Computed values

r²SCAN run on indium scandium nitride InScN2 (R3m) finished: density = 5.173 g/cm³, mean distance to the nearest neighbour = 2.117 Å, lattice constant a = 3.506 Å, lattice constant c = 16.99 Å, mean distance from the Sc site to its 4 nearest neighbours = 2.112 Å
PBEsol run on aluminum gallium antimonide AlGaSb2 (P3m1) finished: density = 4.878 g/cm³, mean distance to the nearest neighbour = 2.656 Å, lattice constant a = 4.330 Å, lattice constant c = 7.134 Å, mean distance from the Sb site to its 4 nearest neighbours = 2.659 Å
PBEsol run on intermetallic Co9Cu5 (P3m1) finished: density = 9.400 g/cm³, mean distance to the nearest neighbour = 2.430 Å, lattice constant a = 2.465 Å, lattice constant c = 28.47 Å, mean distance from the Cu site to its 12 nearest neighbours = 2.496 Å
PBEsol run on BaTiO2Te (I4mm) finished: density = 6.170 g/cm³, mean distance to the nearest neighbour = 2.338 Å, lattice constant a = 3.695 Å, lattice constant c = 13.59 Å, mean distance from the Ba site to its 4 nearest neighbours = 2.545 Å
PBEsol run on silver sodium bromide AgNaBr2 (R-3m) finished: density = 4.944 g/cm³, mean distance to the nearest neighbour = 2.876 Å, lattice constant a = 4.145 Å, lattice constant c = 19.68 Å, mean distance from the Br site to its 6 nearest neighbours = 2.902 Å
r²SCAN run on MgHg2ZnO4 (Pmmm) finished: density = 9.189 g/cm³, mean distance to the nearest neighbour = 2.308 Å, lattice constant a = 3.299 Å, lattice constant b = 4.617 Å, lattice constant c = 6.583 Å, mean distance from the Hg site to its 6 nearest neighbours = 2.323 Å
PBE run on titanium tungsten selenide TiWSe5 (I4mm) finished: density = 3.916 g/cm³, mean distance to the nearest neighbour = 2.398 Å, lattice constant a = 6.696 Å, lattice constant c = 11.85 Å, mean distance from the Ti site to its 5 nearest neighbours = 2.440 Å
PBE run on rhodium hydride RhH3 (R-3c) finished: density = 6.437 g/cm³, mean distance to the nearest neighbour = 1.703 Å, lattice constant a = 4.194 Å, lattice constant c = 10.77 Å, mean distance from the Rh site to its 6 nearest neighbours = 1.703 Å
PBEsol run on cubic BaPbO3 (Pm-3m) finished: density = 8.221 g/cm³, mean distance to the nearest neighbour = 2.326 Å, lattice constant a = 4.296 Å, mean distance from the Pb site to its 6 nearest neighbours = 2.148 Å [measured: density 8.3 g/cm³ (perovskite), a = 4.273 Å (cubic perovskite)]
PBE run on intermetallic FeNi3GaAl3 (P4mm) finished: density = 6.564 g/cm³, mean distance to the nearest neighbour = 2.494 Å, lattice constant a = 2.889 Å, lattice constant c = 11.59 Å, mean distance from the Ga site to its 14 nearest neighbours = 2.689 Å
PBEsol run on intermetallic Nb3Sn (Pm-3m) finished: density = 9.083 g/cm³, mean distance to the nearest neighbour = 2.951 Å, lattice constant a = 4.173 Å, mean distance from the Nb site to its 12 nearest neighbours = 2.951 Å [measured: Nb3Sn (Cr3Si type, Pm-3n): density 8.92 g/cm³ (from X-ray cell, X-ray density)]
PBEsol run on In5GaN3As3 (Cm) finished: density = 6.229 g/cm³, mean distance to the nearest neighbour = 2.262 Å, lattice constant a = 12.75 Å, lattice constant b = 3.858 Å, lattice constant c = 10.83 Å, β of the conventional cell = 114.3 °
PBEsol run on Be2Cd3S4Te (I-4m2) finished: density = 4.702 g/cm³, mean distance to the nearest neighbour = 2.343 Å, lattice constant a = 3.874 Å, lattice constant c = 28.77 Å, mean distance from the Be site to its 4 nearest neighbours = 2.194 Å
r²SCAN run on gold chromium oxide AuCrO2 (R-3m) (remark: not the ground state) finished: density = 9.671 g/cm³, mean distance to the nearest neighbour = 2.019 Å, lattice constant a = 3.017 Å, lattice constant c = 18.35 Å, mean distance from the Au site to its 2 nearest neighbours = 2.077 Å
PBE run on yttrium indium nitride YInN2 (R-3m) finished: density = 6.927 g/cm³, mean distance to the nearest neighbour = 2.398 Å, lattice constant a = 3.425 Å, lattice constant c = 32.81 Å, mean distance from the Y site to its 6 nearest neighbours = 2.417 Å
PBEsol run on ilmenite ZnSnO3 finished: density = 6.757 g/cm³, mean distance to the nearest neighbour = 2.028 Å, lattice constant a = 5.308 Å, lattice constant c = 14.03 Å, mean distance from the Sn site to its 6 nearest neighbours = 2.086 Å [measured: a = 5.284, c = 14.091 Å (ilmenite, powder X-ray diffraction)]
PBE run on intermetallic Li2Pb (Fd-3m) finished: density = 5.764 g/cm³, mean distance to the nearest neighbour = 2.986 Å, lattice constant a = 7.987 Å, mean distance from the Li site to its 6 nearest neighbours = 2.824 Å
PBE run on sodium bismuth oxide NaBiO2 (C2/c) finished: density = 6.789 g/cm³, mean distance to the nearest neighbour = 2.213 Å, lattice constant a = 7.370 Å, lattice constant b = 7.335 Å, lattice constant c = 5.979 Å, β of the conventional cell = 127.0 ° [measured: a = 7.392, b = 7.255, c = 5.882 Å (diffraction, on the paper's own axes)]
PBEsol run on intermetallic AlCu (Pmmn) finished: density = 5.683 g/cm³, mean distance to the nearest neighbour = 2.490 Å, lattice constant a = 2.844 Å, lattice constant b = 3.646 Å, lattice constant c = 5.102 Å, mean distance from the Al site to its 12 nearest neighbours = 2.673 Å [measured: AlCu (η, C2/m): density 5.31 g/cm³]
PBE run on bismuth titanium aluminum oxide Bi2TiAlO6 (P4/mmm) finished: density = 8.296 g/cm³, mean distance to the nearest neighbour = 2.074 Å, lattice constant a = 3.895 Å, lattice constant c = 7.768 Å, mean distance from the Ti site to its 6 nearest neighbours = 1.963 Å
rVV10 run on MgGe2HfO5 (P3m1) finished: density = 5.150 g/cm³, mean distance to the nearest neighbour = 2.048 Å, lattice constant a = 3.252 Å, lattice constant c = 15.07 Å, mean distance from the Mg site to its 3 nearest neighbours = 1.884 Å
PBEsol run on Cs2AgSbI6 (Fm-3m) finished: density = 5.051 g/cm³, mean distance to the nearest neighbour = 3.178 Å, lattice constant a = 11.82 Å, mean distance from the I site to its 2 nearest neighbours = 2.956 Å
PBEsol run on intermetallic Fe3Co (Imm2) (remark: doubtful) finished: density = 9.585 g/cm³, mean distance to the nearest neighbour = 2.373 Å, lattice constant a = 2.426 Å, lattice constant b = 7.697 Å, lattice constant c = 4.203 Å, mean distance from the Fe site to its 12 nearest neighbours = 2.403 Å
PBEsol run on MnPt3 (P4/mmm) (remark: not the ground state) finished: density = 18.26 g/cm³, mean distance to the nearest neighbour = 2.738 Å, lattice constant a = 3.871 Å, lattice constant c = 3.884 Å, mean distance from the Mn site to its 12 nearest neighbours = 2.741 Å